DFT results

formula & space group & system & functional & remark & volume per atom [A^3/atom] & expt. \\
\hline
CuAl$_{5}$ & C2/m, monoclinic & - & MACE-MPA-0 (machine-learned potential) & - & 15.6 & - \\
NaIn$_{2}$ClBr$_{2}$ & I4/mmm, tetragonal & - & HSE06 & - & 34.3 & - \\
SnGe$_{5}$C$_{2}$ & Cmm2, orthorhombic & at a pressure of 6 GPa & GFN1-xTB (tight binding) & doubtful: it relaxed to a cell whose proportions differ from the given one's by over 8% & 16.3 & - \\
Li$_{6}$SbAs & P4/mmm, tetragonal & - & r2SCAN & - & 15.8 & - \\
PdAuZn & Cm, monoclinic & (001) in-plane biaxial strain of -0.75% & LDA & - & 14.4 & - \\
ZnSnSb2 & I-42d & +1.2% biaxial strain in the (001) plane & PBEsol & - & 31.4 & - \\
KAg$_{2}$PO$_{4}$ & I$\bar{4}$2m, tetragonal & - & r²SCAN+D4 & - & 14.2 & - \\
cubic BaF2 & Fm-3m & started as fluorite & r2SCAN & - & 19.8 & volume = 19.86 Å³/atom (diffraction) \\
Na$_{2}$TlInBr$_{4}$ & P2/m, monoclinic & - & r2SCAN & - & 31.4 & - \\
Ir2NiAg2 & R-3m & - & PBEsol & - & 14.3 & - \\
Ta$_{2}$V$_{3}$Mn & R$\bar{3}$m, rhombohedral & - & LDA & - & 13.8 & - \\
Al$_{3}$As$_{2}$Sb & I$\bar{4}$m2, tetragonal & - & HSE06 & - & 24.9 & - \\
CdGa$_{4}$Bi$_{4}$Te & R3m, rhombohedral & - & HSE06 & - & 32.7 & - \\
Rh$_{2}$PtGa & P4/mmm, tetragonal & - & r²SCAN+SOC & - & 14.2 & - \\
RbAlSiO$_{4}$ & I$\bar{4}$, tetragonal & - & r2SCAN & - & 16.4 & - \\
ZrTiSe$_{4}$ & P2/m, monoclinic & - & rVV10 & - & 24.2 & volume = 23.13 Å³/atom (diffraction) \\
TaWTiRu & F$\bar{4}$3m, cubic & - & AM05 & - & 15.3 & - \\
FePtNi$_{2}$B$_{2}$ & Fmm2, orthorhombic & - & PBEsol & - & 9.5 & - \\
BaPtNi & Imma, orthorhombic & - & r²SCAN+rVV10 & - & 19.3 & - \\
Si$_{3}$CGe$_{2}$ & I$\bar{4}$m2, tetragonal & -1.2% [110] uniaxial strain & BLYP & - & 18.3 & - \\
PbMg$_{2}$ZnSe$_{4}$ & Pm, monoclinic & - & BEEF-vdW & - & 28.9 & - \\
SbTeCl & C2/m, monoclinic & - & HSE06+D3(BJ) & - & 28.9 & - \\
RuGe2 & C2/m & - & PET-MAD-S 1.6 (machine-learned potential) & - & 15.5 & - \\
Ga$_{2}$Al$_{2}$N$_{3}$As & Cmm2, orthorhombic & - & Hartree-Fock & - & 13.5 & - \\
LiLa$_{2}$AuO$_{2}$Te$_{2}$ & P$\bar{4}$m2, tetragonal & (001) in-plane biaxial strain of +1.5% & MACE-MPA-0 (machine-learned potential) & - & 22.1 & - \\
Ga$_{4}$PAs$_{2}$Sb & Amm2, orthorhombic & - & rev-vdW-DF2 & - & 24.1 & - \\
Ag$_{2}$HfBr$_{5}$Cl & Cm, monoclinic & - & PET-OMAD-S+D3(BJ) (machine-learned potential) & - & 25.7 & - \\
YPtAuAg & I$\bar{4}$m2, tetragonal & - & LDA & - & 17.7 & - \\
Ga$_{3}$AlPAs$_{3}$ & P3m1, trigonal & (0001) in-plane biaxial strain of +2% & PET-OMat-S+D3(BJ) (machine-learned potential) & - & 22.9 & - \\
YHfZr2 & P4/mmm & - & HISS+SOC & - & 25.5 & - \\
Fe8Al & I4/mmm & - & r2SCAN & - & 11.9 & - \\
indium(I) sulfide & P$\bar{3}$m1, trigonal & - & BEEF-vdW & - & 29.5 & - \\